* rock-salt KCl (space group Fm-3m): r2SCANh electronic dielectric constant 2.22 [experiment: electronic permittivity 2.13 (NaCl type)]
* β-ruthenium tetraphosphide (space group P-1, No. 2): r2SCAN0 calculated bandgap 2.78 eV [experiment: band gap 0.64 eV (h, triclinic, powder, 400 to 550 K, thermal gap, twice the resistivity activation energy, resistivity vs temperature)]
* titanium tin carbide MAX phase: HSE06+D3 ΔEf -0.90 eV atom⁻¹
* K2Hg3Sn2S8 (space group Aea2): BEEF-vdW cell volume per atom 30.2 Å3/atom [experiment: volume 27.20 Å³/atom (293 K, diffraction)]
* cubic vacancy-ordered double perovskite rubidium hexaiodotellurate: vdW-DF-cx a-axis lattice constant 11.552 Å
* CaTi2O4-type magnesium chromite: HSEsol incompressibility 218 GPa [experiment: bulk modulus 185.4 GPa (with its pressure derivative fixed at 4, by x-ray diffraction under pressure)]
* NiYGe₃ (space group Cmmm, No. 65): DFT (LDA) compressional wave velocity vp 5.46 km/s, shear sound velocity 3.19 km/s, θD 408 K [experiment: Debye temperature 236 K (from the heat capacity, on a single crystal)]
* wurtzite BeO (space group P63mc): DFT-HSE06 polycrystalline shear modulus G 167 GPa, tensile modulus (isotropic) 402 GPa, effective isotropic Poisson ratio 0.206, elastic constant C11 464 GPa, elastic constant C12 128 GPa, elastic constant C13 91.4 GPa [experiment: shear modulus 145 GPa (ceramic, sample density 2.84 g/cm3, not fully dense), Young's modulus 380 GPa (ceramic, 298 K), Poisson's ratio 0.26 (ceramic), C11 470 GPa (bromellite, 298 K), C12 126.5 GPa (single crystal, 300 K), C13 88.48 GPa (hexagonal, single crystal, 298 K)]
* cubic iron disulfide: revTPSS ΔEf -0.53 eV atom⁻¹ [experiment: formation enthalpy -178.2 kJ/mol (pyrite, 298 K)]
* tetragonal zircon BiVO4 (space group I41/amd): r2SCAN+D3 ΔEf -2.12 eV atom⁻¹
* α-P4S3 (space group Pnma): DFT-PBEsol ΔEf -0.13 eV atom⁻¹ [experiment: formation enthalpy -224.6 kJ/mol, or -0.3325 eV/atom (298 K)]
* MgBr2 (space group P-3m1): r2SCAN+D4 a-axis lattice constant 3.836 Å, c-axis lattice parameter 6.342 Å [experiment: a = 3.839 Å (CdI2 type)]
* Hg₃Cs₂I₈ (space group Cm, No. 8): vdW-DF3-opt2 ΔEf -0.68 eV atom⁻¹
* sodium tungstate (space group Fd-3m, No. 227): DFT-r2SCAN ΔEf -2.32 eV atom⁻¹ [experiment: formation enthalpy -2.283 eV/atom (298 K, Kubaschewski's thermochemical tables)]
* hexagonal perovskite Ta₄Ba₅O₁₅, r2SCAN-optimized structure: G₀W₀@r2SCAN calculated bandgap 5.09 eV [experiment: optical gap 4.06 eV (undoped)]
* Ti2GaN (space group P63/mmc): revPBE+D3 cell volume per atom 12.4 Å3/atom
* rutile MgF2 (space group P42/mnm), on the r2SCAN structure: G₀W₀@HSE06 calculated minimum direct energy gap 13.10 eV [experiment: band gap 12.2 eV]
* AuHf (space group P4/nmm, No. 129): r2SCAN+rVV10 cohesive energy 5.84 eV atom⁻¹
* L12 Rh₃Ta: PET-OMat (a learned potential that was trained on PBE), at its own relaxed structure and not DFT's cell volume per atom 14.8 Å3/atom [experiment: volume 14.38 Å³/atom (diffraction)]
* yellow-phase CsSnI3 (space group Pnma): BEEF-vdW ΔEf -1.02 eV atom⁻¹
* aragonite CaCO3 (space group Pnma): PBE+D3 cell volume per atom 11.3 Å3/atom [experiment: volume 11.35 Å³/atom (diffraction)]
* C54 titanium disilicide (space group Fddd, No. 70): rev-vdW-DF2 ΔEf -0.55 eV atom⁻¹ [experiment: formation enthalpy -160 kJ/mol (mass spectrometry)]
* strontium magnesium fluoride (space group P2₁, No. 4): DFT (LDA) a-axis lattice constant 7.316 Å, lattice parameter b 16.601 Å, c-axis lattice parameter 7.649 Å, lattice angle β 104.98 degrees
* Ca4LaO(BO3)3 (space group Cm): r2SCAN+D3 cell volume per atom 12.8 Å3/atom [experiment: volume 13.01 Å³/atom (diffraction)]